Crystal; Space group; Functional; Bulk modulus [GPa]; measured
AuNi2Zn; I-4m2; PBEsol; 186; -
rhombohedral K₃SbTe₃; R3m; MACE-MPA-0 (machine-learned potential); 11; -
orthorhombic HfTiCN; Pmma; PET-MAD-S 1.6 (machine-learned potential); 242; -
monoclinic Ca₄Ni₃PtGa₂; Cm; PBEsol; 71; -
tetragonal KCd₂AlS₄; I4̄2m; PET-OMat-S+D3(BJ) (machine-learned potential); 41; -
cubic SrCa₃Rh; Pm3̄m; PBEsol; 29; -
W6SiAs; Pm-3; PET-MAD-S 1.6 (machine-learned potential); 242; -
tetragonal ordered Zr₀.₅Ti₀.₅; P4/mmm; PBEsol; 104; Zr0.5Ti0.5 (alloy, P63/mmc): bulk modulus = 93.4 GPa (298 K, ultrasonic sound velocities)